| formula | space group | system | method | remark | result | expt. |
|---|---|---|---|---|---|---|
| NaTl | Fd-3m | (001) surface, 15.0 Å film | PET-MAD-S 1.6 (machine-learned potential) | - | surface formation energy 0.42 J m⁻² | - |
| HfZrSn2Se8 | - | sheet | PET-MAD-S 1.6 (machine-learned potential) | - | frequency of the highest optical mode at Γ in the computed cell 252.5 cm^-1; enthalpy of mixing from the two-dimensional end members ZrSnSe4 and HfSnSe4 of the same structure type -0.679 meV per atom | - |
| ScZnAlO4 | #160 | (0001) biaxial strain ε∥ = -3%, ordered-cell indexing | HSE06+D3(BJ) | - | calculated maximum gap around the Fermi energy 5.092 eV; calculated occupied-unoccupied gap 5.092 eV | - |
| NaNbO3 | #161 | N on the O site (NO), x_N = 8.33% | PBE | - | net spin magnetic moment per cell 1 μ_B; largest on-site spin moment 0.468 μ_B | - |
| HfTi7Si8 | Pm | - | PET-MAD-S 1.6 (machine-learned potential) | - | formation energy -0.80 eV/atom | - |
| hexagonal Na3Sb (0001) | - | 4.8 Å slab | MACE-MPA-0 (machine-learned potential) | - | surface formation energy 0.24 J m⁻² | - |
| HfSSe | #156 | sheet, 5-layer-thick film | PBE | - | ionization potential (IP) 5.67 eV | - |
| 6H-ZnS (10-10) | - | 4.3 Å slab | PBEsol | - | ionization potential (IP) 4.88 eV | ZnS (phase not stated): ionisation energy = 7.5 eV |
| γ-GaSe | #160 | sheet, 1L nanosheet | PBE0@PBE | - | ionization potential (IP) 6.63 eV | GaSe (P-6m2): ionisation energy = 5.4 eV (ultraviolet photoemission in ultrahigh vacuum) |
| ordered Sn0.5Ge0.5O2 (100) | #113 | 6.9 Å slab | PET-OMAD-S (machine-learned potential) | - | surface formation energy 1.10 J m⁻² | - |
| 1T-NbS2 | - | neutral Nb monovacancy (VNb), biaxially strained by +1% in the (0001) plane, supercell of 27 atoms, niobium-rich | PET-OMat-S (machine-learned potential) | doubtful: it includes the strain energy of another functional's geometry | formation enthalpy 4.15 eV | - |
| CdI2-type TiTe2 | - | sheet, 3-layer-thick film | rev-vdW-DF2 | - | work function 5.07 eV | TiTe2 (1T-CdI2 type, P-3m1): work function = 5.5 eV ((001) face, very-low-energy electron diffraction) |
| InBAsBi (11-20) | #160 | 4.1 Å slab | WC | - | ionization potential (IP) 4.68 eV | - |
| Si3C2Ge | C2221 | (110) surface, 13.6 Å film | PBEsol | - | surface formation energy 1.37 J m⁻² | - |
| HfTa2Si6 (001) | #21 | 19.9 Å slab | LDA | - | work function 4.20 eV | - |
| GeSi2N4 (010) | #11 | 4.4 Å slab | PBEsol | - | ionization potential (IP) 5.98 eV | - |